Crystal  Symmetry  System  measured  Theory  Remark  Result
monoclinic boron orthophosphate (BPO<sub>4</sub>)  P2<sub>1</sub>  at 15 gigapascals  BPO4 (P3121) at ambient pressure: volume = 9.48 Å³/atom (diffraction)  PET-OMat-S+D3(BJ) (machine-learned potential)  -  average volume per atom 9 Å³ per atom
PbBF4I  F-43m  -  -  PBE  -  average high-frequency dielectric constant 4.692; isotropically averaged refractive index n(λ → ∞) 2.166; birefringence Δn (n<sub>e</sub> − n<sub>o</sub>) 0.000
tetragonal Sr<sub>2</sub>TiNbS<sub>6</sub>  P4/mmm  -  -  PW91  -  average volume per atom 23 Å³ per atom
Sr2Cu2VO5  Immm  -  -  PBE+U  -  magnetization M 0.0 Bohr magnetons per atom
rhombohedral KSbS<sub>2</sub>  R-3m  -  -  r²SCAN  -  average volume per atom 26 Å³ per atom
hexagonal aluminium diboride (AlB<sub>2</sub>)  P6/mmm  under biaxial strain of -4.5% in the (0001) plane  unstrained AlB2 (hexagonal AlB2-type, P6/mmm): highest zone-centre phonon = 980 cm⁻¹ (Raman scattering)  MACE-MPA-0 (machine-learned potential)  without LO-TO splitting  ω<sub>max</sub>(Γ) 910 cm-1
AlO6Sm2Ti  #123  -  -  SCAN  -  electronic DOS in a window of about ±0.2 eV centered on the Fermi energy 0.859 states/eV per atom; degree of spin polarisation around E<sub>F</sub> 98.10 %; largest single-site spin moment (m<sub>max</sub>) 5.296 Bohr magnetons
monoclinic ordered Ta<sub>1.5</sub>Nb<sub>0.5</sub>O<sub>5</sub>  Pm  at 10 gigapascals  -  HSE06@PBE  -  calculated energy gap 4.0 eV
Th2SbN2  I4/mmm  -3% biaxial strain in the (001) plane  -  PBEsol  -  minimum optical phonon frequency ω<sub>min</sub> at the Γ point (imaginary modes negative) 75.86 cm-1
cubic BaSrZrNbO<sub>6</sub>  F-43m  under biaxial strain of +0.8% in the (110) plane  -  PET-OMat-S (machine-learned potential)  -  energy relative to the unstrained structure 1.480 meV/atom; mean biaxial stress (tension positive) 2.068 GPa
GaAlN2  P3m1  -  -  GW (G0W0@PBEsol)  -  calculated minimum direct band gap 4.075 eV
Li4AgBr5  I4/mmm  at 1 GPa  -  PBE  -  hole effective mass (harmonic mean over directions) 0.501 mₑ